ScTaNb2Mn2 (Imm2), at 15 GPa / revPBE / volume: 15 A^3/atom
scandium indium aluminum nitride ScInAlN$_3$ (I4mm) / DFT (PBEsol) / cell parameter a: 3.150 Å / unit cell dimension c: 13.14 Å / density ρ: 5.829 g/cm^3 / mean nearest-neighbour (NN) spacing: 2.078 Å / shortest N–X distance (X in the first shell): 2.033 Å / distance from N to its farthest first-shell neighbor: 2.428 Å
Pb2Ge2Se3Te3 (Cm), -3% biaxial strain in the (001) plane / rVV10 / cell parameter a: 19.04 Å / b lattice parameter: 4.081 Å / unit cell dimension c: 7.659 Å / density ρ: 6.716 g/cm^3 / mean nearest-neighbour (NN) spacing: 2.820 Å / shortest Te–X distance (X in the first shell): 2.805 Å
barium strontium niobium oxide BaSrNb$_2$O$_6$ (P4/mmm) / MACE-MPA-0 (machine-learned potential) / elastic modulus C$_{44}$: 53.97 GPa / polycrystalline Poisson's ratio ν (Hill average): 0.307 / polycrystalline longitudinal elastic wave velocity v$_l$: 6.537 km/s / speed of sound (shear waves, polycrystal): 3.446 km/s / Debye characteristic temperature from elastic data: 476.8 K
Ba-Al compound BaAl$_2$ (Fd$\bar{3}$m) / DFT (PBE) / calculated band-gap energy: 0.0 eV
CaScMn2O6 (Pmn21) / PBE+U / largest local magnetic moment (spin contribution): 3.630 Bohr magnetons
Al3AsSb2 (I-4m2) / rSCAN / CBM effective mass: 0.18 m_e
YSc2GaN4 (I4/mmm) / DFT (PBE) / hole effective mass (harmonic mean over directions): 0.403 m_e
CaCO$_3$ (Ama2), at 5 GPa / HSE06@PBE / calculated direct gap E$_g$,dir: 7.112 eV
L21 Co$_2$FeIn / SevenNet-l3i5 (machine-learned potential) / enthalpy of formation: 0.0 eV atom⁻¹
TiAlO3 (R3c) / DFT (r2SCAN) (remark: doubtful: it includes the strain energy of another functional's geometry) / enthalpy of formation: -3.1 eV atom⁻¹
beta-Si$_3$N$_4$, -2% equibiaxial strain in (10$\bar{1}$0) / DFT (PBEsol) / calculated direct gap E$_g$,dir: 4.644 eV [experimental value: unstrained Si3N4 (Fd-3m): band gap 4.85 eV (powder, soft X-ray emission and absorption)]
TiSSe (P$\bar{6}$m2), in the MoSSe lattice / optB88-vdW / mean density of states in a window of roughly ±0.2 eV centred on E$_F$: 0.344 states/eV per atom
LaAgHf2O6 (P4/mmm) / DFT (PBEsol) / CBM effective mass: 0.40 m_e
potassium magnesium tin fluoride K$_2$MgSnF$_6$ (C2/m) / PET-OMat-S+D3(BJ) (machine-learned potential) / volume: 16 A^3/atom
titanium tantalum niobium nitride TiTa$_2$NbN$_4$ (R3m), at 8 GPa / DFT (r2SCAN) / cell parameter a: 3.051 Å / unit cell dimension c: 30.20 Å / density ρ: 11.43 g/cm^3 / mean nearest-neighbour (NN) spacing: 2.147 Å / shortest Ta–X distance (X in the first shell): 2.154 Å / distance from Ta to its farthest first-shell neighbor: 2.176 Å
tetragonal BaO$_2$, uniaxially strained by -1% along [100] / hybrid DFT (HSE06) / calculated band-gap energy: 3.8 eV
stannite Cu2ZnGeS4 (I-42m), on the lattice of Cu2ZnSnS4 / HSEsol / calculated band-gap energy: 1.3 eV [experimental value: unstrained Cu2ZnGeS4 (stannite, I-42m): band gap 2.25 eV (300 K, direct)]
simple cubic Ge / DFT (PBE) (remark: doubtful: the k-mesh, or the interpolation on it, may be too coarse) / G$_H$: 24.32 GPa / E$_{Hill}$: 65.34 GPa / elastic modulus C$_{11}$: 155.9 GPa / elastic modulus C$_{12}$: 26.12 GPa [experimental value: Ge (Fd-3m): shear modulus 54.6 GPa, Young's modulus 131.6 GPa (isotropic aggregate from single-crystal data)]
La-Al compound LaAl$_6$ (Pm$\bar{3}$m) / DFT (LDA) (remark: doubtful: the cell is unstable against strain in DFT) / elastic modulus C$_{11}$: 97.37 GPa / elastic modulus C$_{12}$: 13.55 GPa / elastic modulus C$_{44}$: -22.77 GPa
L11 NiCu, uniaxially strained by +1.5% along [0001] / DFT (PBEsol) / average v$_F$: 3.557 10⁵ m/s / largest local magnetic moment (spin contribution): 0.122 Bohr magnetons / elastic strain energy: 2.080 meV per atom / applied uniaxial stress (σ > 0 for tension): 4.367 GPa
FePt2Ni5 (P4/mmm) / DFT (r2SCAN) (remark: doubtful: it includes the strain energy of another functional's geometry) / enthalpy of formation: -0.2 eV atom⁻¹
rock-salt NaCl (Fm-3m) / DFT (PBE) / volume: 23 A^3/atom [experimental value: volume 21.99 Å³/atom (293 K, diffraction)]
C (Fd$\bar{3}$m) / DFT (r2SCAN) / hole effective mass (harmonic mean over directions): 0.323 m_e [experimental value: hole mass 0.75 m_e (diamond, 298 K)]
B2 CoAl (Pm-3m) / LAK / volume: 12 A^3/atom
Ge5STe4 (I4/mmm), at 1.5 GPa / DFT (PBE) / cell parameter a: 4.151 Å / unit cell dimension c: 29.20 Å / density ρ: 5.978 g/cm^3 / mean nearest-neighbour (NN) spacing: 2.831 Å / average of the 6 shortest interatomic distances from the Ge site: 2.934 Å
Ga2S3 (Imm2), at 4 GPa / DFT (LDA) / cell parameter a: 3.545 Å / b lattice parameter: 10.61 Å / unit cell dimension c: 5.017 Å / density ρ: 4.147 g/cm^3 / mean nearest-neighbour (NN) spacing: 2.213 Å / shortest S–X distance (X in the first shell): 2.178 Å [experimental value: Ga2S3 (Cc) at ambient pressure: density 3.65 g/cm³ (298 K)]
titanium tin oxide Ti$_2$SnO (Cmmm) / DFT (PBEsol) / enthalpy of formation: -1.3 eV atom⁻¹
Sn$_2$Ge$_2$SSe$_3$ (R$\bar{3}$m) / DFT (PBEsol) / volume: 23 A^3/atom
indium lithium fluoride InLi$_2$F$_3$ (Immm), at 4.5 GPa / PBE+D4 / volume: 12 A^3/atom
RbSr$_3$AsSe$_2$ (P4/mmm) / PET-OMat-S (machine-learned potential) / lowest q = 0 optical phonon frequency ν$_{opt}$ (minus sign if imaginary): 15.92 cm^-1
Hg$_5$S$_3$SeTe (R3m), -1.5% equibiaxial strain in (0001) / DFT (PBEsol) / volume: 27 A^3/atom